titanium nickel silicide TiNi$_2$Si$_6$ [P$\bar{3}$m1] by r2SCAN => mean atomic volume 14 Å3/atom
LiSc$_4$Ir$_2$ intermetallic [R$\bar{3}$m] by HSE06 => mean atomic volume 19 Å3/atom
titanium nickel gallium nitride Ti$_4$NiGaN$_2$ [P$\bar{6}$m2], -1% [1$\bar{1}$00] uniaxial strain by PBEsol => mean atomic volume 12 Å3/atom
ZrBi$_3$LiNa$_2$S$_8$ [C2/m] by PBEsol => mean atomic volume 24 Å3/atom
Co4Ga3Al [R-3m], at 6 GPa by r2SCAN => mean atomic volume 11 Å3/atom
rubidium copper carbide RbCuC$_2$ [P4/mmm] by LDA => mean atomic volume 23 Å3/atom; vs experiment: volume 24.47 Å³/atom (diffraction)
CaGeTe$_2$ [R$\bar{3}$m] by PET-OMAD-S (machine-learned potential) => mean atomic volume 29 Å3/atom
magnesium vanadium fluoride MgVF$_6$ [C2/m], (100) biaxial strain, ε = -1% by PBEsol => mean atomic volume 13 Å3/atom
RuCoIr$_6$ intermetallic [P4/mmm], under 10 GPa by MACE-MPA-0 (machine-learned potential) => mean atomic volume 14 Å3/atom
Ni$_3$PdTi$_2$HfP$_4$ [Pm], under 4 GPa by PET-MAD-S 1.6 (machine-learned potential) => mean atomic volume 14 Å3/atom
ordered ZrSiTe$_{0.5}$Se$_{0.25}$S$_{0.25}$ [Ama2] by MACE-MPA-0 (machine-learned potential) (remark: doubtful: it relaxed to a cell whose proportions differ from the given one's by over 8%) => mean atomic volume 21 Å3/atom
ordered Mg$_{0.5}$Hg$_{0.5}$Te [Aem2] by r2SCAN => mean atomic volume 35 Å3/atom
C$_{12}$H$_4$F$_4$Cl$_2$O$_2$ [P$\bar{1}$], under 4 GPa by PET-OMat-S+D3(BJ) (machine-learned potential) => mean atomic volume 10 Å3/atom
Al$_3$In$_3$P$_2$Bi$_3$Sb [Pmm2] by PBEsol => mean atomic volume 30 Å3/atom
zinc lanthanum gold telluride Zn$_2$LaAuTe$_4$ [P2/m], under 1 GPa by PBEsol (remark: doubtful: the cell's symmetry or starting geometry may have kept it from a lower structure) => mean atomic volume 26 Å3/atom
MnAu$_2$GeSe$_4$ [I$\bar{4}$2m] by HSE06 => mean atomic volume 25 Å3/atom
C$_6$H$_4$BrNO [P2$_1$] by HSE06+D3 => mean atomic volume 13 Å3/atom; vs experiment: volume 11.84 Å³/atom (100 K, diffraction)
rubidium strontium tin sulfide Rb$_2$SrSn$_2$S$_4$ [C2/m] by r2SCAN => mean atomic volume 31 Å3/atom
ordered InP$_{0.5}$As$_{0.5}$ [R$\bar{3}$m] by r2SCAN => mean atomic volume 27 Å3/atom
Ta2Nb2CN3 [Cm], -3% uniaxial strain along [100] by SevenNet-l3i5 (machine-learned potential) => mean atomic volume 11 Å3/atom
copper tin silicide Cu$_5$SnSi [P4/mmm], -1% [110] uniaxial strain by r2SCAN => mean atomic volume 14 Å3/atom
TlNO$_2$ [P3$_1$21], (0001) biaxial strain, ε = +1.2% by MACE-MPA-0 (machine-learned potential) => mean atomic volume 18 Å3/atom
GaZr$_4$SiC$_2$ [P$\bar{6}$m2], (10$\bar{1}$0) biaxial strain, ε = +2.4% by PET-OMat-S (machine-learned potential) => mean atomic volume 17 Å3/atom
C$_7$H$_6$ClNO$_2$ [P$\bar{1}$], under 1.5 GPa by HSE06+D3 => mean atomic volume 10 Å3/atom; vs experiment: C7H6ClNO2 (P-1) at ambient pressure: volume 10.99 Å³/atom (293 K, diffraction)
Ni$_3$Ga intermetallic [I4/mmm], -0.75% [110] uniaxial strain by HSE06 => mean atomic volume 11 Å3/atom
Pt$_2$PdSbTe [P2$_1$/m] by PBEsol => mean atomic volume 20 Å3/atom
Au3InSb2 [Cmcm], +1% uniaxial strain along [100] by r2SCAN => mean atomic volume 23 Å3/atom
ZnNb$_4$C$_2$As [P$\bar{6}$m2] by r2SCAN => mean atomic volume 14 Å3/atom
Pd$_4$Ni$_3$Sn$_2$ intermetallic [C2/m] by HSE06 => mean atomic volume 14 Å3/atom
MgAl intermetallic [C2/m] by PBEsol => mean atomic volume 19 Å3/atom
magnesium zinc oxide MgZn$_2$O$_3$ [P3m1] by r2SCAN => mean atomic volume 12 Å3/atom
L12 PtFe$_3$, +1.5% [110] uniaxial strain by r2SCAN => mean atomic volume 13 Å3/atom; vs experiment: unstrained PtFe3 (Pm-3m): volume 12.97 Å³/atom (diffraction)